Crystal & Space group & Case & Functional & Remark & Result & expt. \\
\hline
CdMg₅O₆ & C2/m & - & MS2 & - & mean atomic volume 10.0 Å³ per atom & - \\
CeOTe & P3m1 & - & DFT-PBE & - & lattice constant a 3.855 angstrom; c-axis lattice parameter 17.78 angstrom; density 6.175 g/cm³; average distance from each atom to its closest neighbor 2.660 angstrom; shortest O–neighbor distance in the first coordination shell 2.280 angstrom; distance from O to its farthest first-shell neighbor 2.370 angstrom & - \\
Ta₃Si₃C₅ & Cm & - & r2SCAN+rVV10 & - & mean density of states in a window of roughly ±0.4 eV centred on E_F 0.168 states/eV per atom & - \\
Ga₂InN₃ & P3m1 & - & HSE06@PBE & - & computed band gap 1.40 eV & - \\
rhombohedral Cr₂Se₃ & - & - & optB86b-vdW & doubtful & mean density of states in a window of roughly ±0.2 eV centred on E_F 0.175 states/eV per atom; near-E_F spin polarization 98.59 % & - \\
ordered In₀.₅Al₀.₅P & P4̄m2 & uniaxial strain ε = -0.5% along [110] & DFT-PBE & - & lattice constant a 4.036 angstrom; c-axis lattice parameter 5.737 angstrom; density 3.620 g/cm³; average distance from each atom to its closest neighbor 2.441 angstrom; shortest P–neighbor distance in the first coordination shell 2.404 angstrom; distance from P to its farthest first-shell neighbor 2.552 angstrom & - \\
wurtzite GaAs & - & uniaxial strain ε = +2.4% along [0001] & DFT-PBEsol & - & mean atomic volume 23.0 Å³ per atom & unstrained GaAs (F-43m): volume = 22.59 Å³/atom (diffraction) \\
Ga₃InB₄O₁₂ & R32 & - & MACE-MPA-0 (machine-learned potential) & - & Voigt–Reuss–Hill shear modulus 71.14 GPa; Young's modulus (Voigt–Reuss–Hill average) 187.2 GPa; C11 352.0 GPa; C12 154.6 GPa; C13 83.16 GPa; C33 232.5 GPa & - \\
ScAsGa₄Al₂N₈ & I4̄m2 & - & PET-OMAD-S (machine-learned potential) & - & C11 -54.64 GPa; C12 417.7 GPa; C13 134.4 GPa; C33 218.7 GPa; C44 -25.10 GPa & - \\
ZrHfGe₂O₈ & I4̄ & ε_biax = -1% in the (001) plane & DFT-PBEsol & - & strain energy 3.089 meV per atom; avg. in-plane stress (+ = tension) -4.784 GPa & - \\
Li3VO4 & Pmn21 & -0.75% biaxial strain in the (001) plane & DFT-PBEsol & - & minimum optical phonon frequency ω_min at the Γ point (imaginary modes negative) 139.4 cm^-1; ε_∞ (isotropic average) 3.257; directionally averaged long-wavelength refractive index 1.805 & - \\
Sc₂MgSiO₆ & P6̄m2 & - & vdW-DF-C09 & - & mean atomic volume 10.8 Å³ per atom & - \\
ordered In₀.₅Ga₀.₅Sb & P3m1 & - & DFT-PBEsol & - & Voigt–Reuss–Hill shear modulus 24.09 GPa; Young's modulus (Voigt–Reuss–Hill average) 61.50 GPa; C11 79.62 GPa; C12 31.44 GPa; C13 23.31 GPa; C33 97.82 GPa & - \\
Al₂NP & R3m & uniaxial strain ε = -0.5% along [112̄0] & PBE+D3 & - & mean atomic volume 15.0 Å³ per atom & - \\
Mg4HfTiO8 & P2221 & +0.8% biaxial strain in the (001) plane & DFT-HSE06 & - & computed band gap 5.34 eV & - \\
ZnTe & P63mc & +1.5% uniaxial strain along [11-20] & DFT-PBE & - & computed band gap 1.30 eV & unstrained ZnTe (F-43m): band gap = 2.26 eV (298 K) \\
Ni₃CoB₂ & Fmm2 & - & DFT-PBE & - & mean density of states in a window of roughly ±0.2 eV centred on E_F 0.726 states/eV per atom; near-E_F spin polarization -15.76 %; maximum site-projected spin moment 0.702 μ_B & - \\
ordered Si₂.₅Ge₀.₅C₂ & R3m & at 5 gigapascals & DFT-PBEsol & doubtful: the cell's symmetry or starting geometry may have kept it from a lower structure & mean density of states in a window of roughly ±0.2 eV centred on E_F 0.231 states/eV per atom & - \\
InGa5P2As4 & Pm & - & PBE0 & - & computed band gap 2.11 eV & - \\
Zr₂NbO₆ & I4/mmm & ε_biax = +2.4% in the (110) plane & PET-OMat-S (machine-learned potential) & - & strain energy 20.43 meV per atom; avg. in-plane stress (+ = tension) 12.41 GPa & - \\
InPO₃ & R3m & +1.5% [112̄0] uniaxial strain, lateral dimensions fixed & HSE06@PBE & - & computed direct band gap 1.988 eV & - \\
InGaTe2 & - & sheet & DFT-PBEsol & doubtful & valence band maximum below the vacuum level 5.30 eV & - \\
ordered Ga₀.₇₅Al₀.₂₅As & Cm & ε_biax = -4.5% in the (010) plane & MACE-MPA-0 (machine-learned potential) & - & mean atomic volume 22.5 Å³ per atom & - \\
ordered Sn₀.₁₂₅Si₀.₈₇₅C & Pm & ε_biax = +1.5% in the (001) plane & DFT-PBE & - & mean atomic volume 11.5 Å³ per atom & - \\
Mo2SSe3 & Imm2 & +1% biaxial strain in the (010) plane & rev-vdW-DF2 & - & hole effective mass m_h* harmonically averaged over directions 0.871 m0; strain energy 2.548 meV per atom; avg. in-plane stress (+ = tension) 2.173 GPa & - \\
CoPd₂F₆ & P4₂/mnm & - & PBE+U & - & maximum site-projected spin moment 2.710 μ_B & - \\
hcp Ta & - & - & DFT-r2SCAN & - & density 16.20 g/cm³; average distance from each atom to its closest neighbor 2.891 angstrom; lattice constant a 2.891 angstrom; c-axis lattice parameter 5.123 angstrom; avg. NN distance at the Ta site (12 neighbors) 2.974 angstrom & Ta (Im-3m): density = 16.7 g/cm³ \\
WBaO₄ & I4₁/amd & - & HSE06@PBE & - & computed band gap 6.25 eV & - \\
hcp Sm & P6₃/mmc & - & PBEsol+SOC & - & magnetization M 6.47 Bohr magnetons per atom & - \\
ordered Hf₀.₅Ti₀.₅O₂ & Pmmm & ε_biax = +2% in the (001) plane & DFT-r2SCAN & - & computed band gap 2.20 eV & Hf0.5Ti0.5O2 (orthorhombic, Pbcn): optical gap = 3.42 eV (film, annealed, indirect allowed transition, XPS Hf:Ti 0.38:0.62, optical absorption) \\
ScIn₃O₆ & R3 & under +4.5% shear between [11̄00] and [112̄0] & DFT-PBE & - & strain energy 5.304 meV per atom; shear stress component 2.928 GPa & - \\
Ti₂NaCSb & P4/mmm & - & MACE-MPA-0 (machine-learned potential) & - & bulk modulus 85 GPa & - \\